Simulation summary

With rVV10, we obtain for a neutral Mo self-interstitial (Mo_i) in NbMo3S7Se [Pm, no. 6] (supercell of 24 atoms) (remark: doubtful: the cells may differ in a second way, such as a distortion that only some of them made, so their differences needn't come from the stated change) a density of states within about 0.4 eV of the Fermi energy of 0.289 states/eV per atom. Calculations on the (100) surface of HfTaN [P4/nmm] (6.5 Å film) with hybrid DFT (HSE06) yield a work function φ of 3.23 eV. With DFT (LDA), we obtain for the Zr6ZnSb2(10-10) surface [P-62m, no. 189] (6.6 Å thick layer) a work function φ of 3.99 eV. Calculations on Cu replacing Ge (Cu_Ge) in Ba2Ga3Al4Ge [P-4m2, no. 115] (on 1 of 4 sublattice sites) with DFT (r2SCAN) yield a substitution energy of 0.36 eV. Calculations on Cd replacing Zn (Cd_Zn) (site 3 of 6) in Zn8SSe7 [P1, no. 1] (on 1 of 24 sublattice sites) with DFT (r2SCAN) yield an a of 6.910 Å, a cell parameter along the b axis of 7.670 Å, a c-axis length of 7.667 Å, a ⟨d_NN⟩ (dopant site, 4-fold coordination) of 2.609 Å and a relative change in mean atomic volume of 1.025 %. Experimentally, Rb2NaMnO4 (P21/m) has a volume of 17.55 Å³/atom (293 K, diffraction). Calculations on Rb2NaMnO4 [P2_1/m, no. 11] with DFT-PBEsol yield a mean atomic volume of 17.2 Å^3/atom. With hybrid DFT (HSE06), we obtain for ScGa2N3 [Cmc2_1, no. 36] a theoretical band gap of 3.64 eV. With HSEsol, we obtain for the Mg2HgZnTe4(11-20) surface [P3m1, no. 156] (9.0 Å thick layer) a theoretical band gap of 2.36 eV. Calculations on the V3P(1 0 0) surface [I-4, no. 82] (11.6 Å thick layer) with HSE12s yield a work function φ of 3.31 eV. Calculations on a neutral Ru vacancy (V_Ru) (next to 3 Pt and 9 Ru) in Ru5Pt [P-62m, no. 189] (supercell of 36 atoms) with hybrid DFT (HSE06) yield a density of states within about 0.4 eV of the Fermi energy of 0.714 states/eV per atom. With DFT (r2SCAN), we obtain for Y2VIr2Rh [C2/m] a theoretical band gap of 0.00 eV. With MS0, we obtain for the BeZn2Te3(1 0 0) surface [Imm2, no. 44] (10.4 Å thick layer) (remark: doubtful: it includes the strain energy of another functional's geometry) a surface energy σ of 0.33 J/m^2. Calculations on the Zr2Ta3Si4(0 1 0) surface [P2_1/c, no. 14] (3.4 Å thick layer) with DFT-PBEsol yield a theoretical band gap of 0.00 eV. Calculations on a sheet of W2SeTe3 [P2/m] (2 layers) with rVV10 yield an electron effective mass m* of 0.52 m_e. With SG4, we obtain for Cl replacing Se (Cl_Se) (next to 3 Ta) in a sheet of TaMoSe4 (on 1 of 24 sublattice sites) (remark: doubtful: it includes the strain energy of another functional's geometry) a substitution energy of -0.58 eV. With hybrid DFT (HSE06), we obtain for a neutral Zn vacancy (V_Zn) (next to 4 Cu, 2 Rh and 6 Zn) in RhCu2Zn5 [C2/m, no. 12] (supercell size: 32 atoms, reference: pure elements) (remark: doubtful: it includes the strain energy of another functional's geometry) an energy of formation of 1.07 eV. Calculations on the LiFeAl2O6(0 1 0) surface [C2/m, no. 12] (4.2 Å thick layer) with DFT (r2SCAN) (remark: not the ground state) yield an ionization potential (IP) of 6.33 eV. With PBEsol+DMFT, we obtain for a neutral Fe vacancy (site 1 of 4) in Fe13Co3 [P4/mmm] (32-atom cell) a highest long-lived on-site d-electron moment in the paramagnetic (PM) phase of 2.240 Bohr magnetons and a maximum instantaneous local moment of a d shell of 2.602 Bohr magnetons. With vdW-DF3-opt2, we obtain for the BaIn2Te4(1 0 1) surface [P4/nbm, no. 125] (13.6 Å thick layer) an electron affinity of 4.36 eV. With vdW-DF2, we obtain for a neutral Pd-on-Mg antisite in MgPd4Zn3 [P4/mmm] (32-atom cell, from the pure elements) (remark: doubtful: it includes the strain energy of another functional's geometry) an energy of formation of 1.27 eV. Calculations on Ti6Rh7Al16 [Fm-3m, no. 225] with DFT (LDA) (remark: doubtful: it includes the strain energy of another functional's geometry) yield a formation energy from the elements of -0.74 eV atom⁻¹. With HSE06+D3(BJ), we obtain for Br replacing Se (Br_Se) (site 2 of 2) in W2SSe2Te [P3m1, no. 156] (on 1 of 8 sublattice sites) a theoretical max. energy gap near E_F of 0.484 eV and a theoretical highest occupied to lowest unoccupied eigenvalue gap of 0.000 eV. With DFT-PBEsol, we obtain for NaLiRaSnSe4 [I-4, no. 82] a mean atomic volume of 28.4 Å^3/atom. Calculations on Cl replacing Se (Cl_Se) (next to 2 Pt and 1 Ta) in a sheet of TaPtS2Se2 (x_Cl = 6.25%) with DFT (LDA) yield a density of states within about 0.4 eV of the Fermi energy of 0.361 states/eV per atom. Calculations on the Sr2GeNAs(0 1 0) surface [P2_1/m, no. 11] (7.9 Å thick layer) with hybrid DFT (HSE06) yield a surface energy σ of 0.48 J/m^2. Calculations on the CoNiCu2(11-20) surface [P-6m2, no. 187] (4.9 Å thick layer) with DFT-PBEsol yield a density of states within about 0.2 eV of the Fermi energy of 1.065 states/eV per atom, a DOS spin polarization near E_F of -67.20 % and a maximum site-projected spin moment of 1.834 Bohr magnetons. Calculations on a neutral In-on-Te antisite (In_Te) (3-fold site) in Zr4InTe8 [R-3m, no. 166] (supercell size: 26 atoms, reference: pure elements) with DFT-PBEsol yield an energy of formation of 2.40 eV. Calculations on the MgMnGe(1 0 0) surface [P4/nmm, no. 129] (5.7 Å thick layer) with DFT-PBEsol yield a density of states within about 0.2 eV of the Fermi energy of 0.685 states/eV per atom, a DOS spin polarization near E_F of -9.57 % and a maximum site-projected spin moment of 2.746 Bohr magnetons. With hybrid DFT (HSE06), we obtain for PbCd2STe2 [P3m1] an a of 4.674 Å, a c-axis length of 11.31 Å, a ρ of 5.583 g/cm³, a mean nearest-neighbour distance of 2.749 Å and a shortest interatomic contact of 2.558 Å. Calculations on Ni10SiGe [P-1] with DFT-PBEsol yield a formation energy from the elements of -0.26 eV atom⁻¹. Calculations on a neutral Al vacancy (V_Al) in MnFeAl2 [Fm-3m, no. 225] (supercell of 32 atoms) with DFT-PBEsol yield a density of states within about 0.4 eV of the Fermi energy of 0.862 states/eV per atom, a DOS spin polarization near E_F of -57.92 % and a maximum site-projected spin moment of 2.592 Bohr magnetons. With DFT (LDA), we obtain for a neutral Al-on-Ga antisite (Al_Ga) in Au3GaAl2 [P2_1/m, no. 11] (supercell of 24 atoms) a density of states within about 0.4 eV of the Fermi energy of 0.269 states/eV per atom.